Simulation summary

LDA run on Ge3C2 in No. 44, (110) surface, 4.9 Å thick finished: density of states N(E) averaged over approximately E_F ± 0.2 eV = 0.337 states/eV per atom
PBEsol run on Al2MoTi in No. 44 finished: Fermi-surface average of v_F = 2.619 10⁵ m/s, isotropic shear modulus μ (Hill approximation) = 57.53 GPa, VRH-averaged elastic modulus E = 152.7 GPa, Voigt-Reuss-Hill Poisson ratio ν_VRH = 0.327, polycrystalline longitudinal elastic wave velocity v_l = 6.461 km/s, v_t (polycrystal) = 3.274 km/s
r2SCAN run on Ta2CoRu3 in R-3m (remark: doubtful: it includes the strain energy of another functional's geometry) finished: ΔE_f = -0.1 eV per atom
r2SCAN run on HgCuSI in No. 33 finished: mean atomic volume = 27 A^3/atom [lab value: volume 26.11 Å³/atom (diffraction)]
HSE06 run on SnPd2La2, (100) film, thickness ≈ 12 Å, indices referred to the ordered cell, Y substituted for the outermost La finished: density of states N(E) averaged over approximately E_F ± 0.2 eV = 0.393 states/eV per atom
PBEsol run on AlCoTi in No. 107, neutral vacancy on the cobalt sublattice, 27-site supercell finished: density of states N(E) averaged over approximately E_F ± 0.4 eV = 0.946 states/eV per atom
rVV10 run on InAlS3 in Cmc21, sheet, 3 layers finished: VBM depth below vacuum = 6.9 eV
PBEsol run on Y2Zn2Al in P4/mbm, (100) surface, 13.8 Å film finished: work function Φ = 3.0 eV
PBEsol run on SnFe2Ba3O9 in No. 123, chromium substitutional on iron, site fraction 1/4 (remark: doubtful) finished: energy of substitution = -2.1 eV
PBEsol run on NbTaCN in No. 156 finished: ΔE_f = -0.8 eV per atom
SOGGA run on Mg2K2Si2O7 in No. 162, (10-10) surface, 8.8 Å thick finished: VBM depth below vacuum = 3.9 eV
HSE06 run on MoNi2Si2 in P4/mbm finished: density of states N(E) averaged over approximately E_F ± 0.4 eV = 0.115 states/eV per atom
SCAN+rVV10 run on LiAlO2 in I41/amd, (110) surface, 9.6 Å film (remark: doubtful: it includes the strain energy of another functional's geometry) finished: surface energy = 2.4 J m⁻²
r2SCAN run on orthorhombic perovskite TiCaO3, scandium substitutional on titanium, site fraction 1/8 finished: calculated widest DOS gap near the Fermi level E_F = 2.829 eV, calculated occupied-unoccupied gap = 0.000 eV [lab value: undoped TiCaO3 (orthorhombic perovskite, Pnma): band gap 3.5 eV]
rMS-RPBEl run on Cu2ZnSiTe4 in P1 (remark: doubtful: it includes the strain energy of another functional's geometry) finished: ΔE_f = -0.1 eV per atom
PBEsol run on CaRbCO3F in No. 187, (11-20) surface, 12.8 Å thick finished: electron affinity χ = 1.5 eV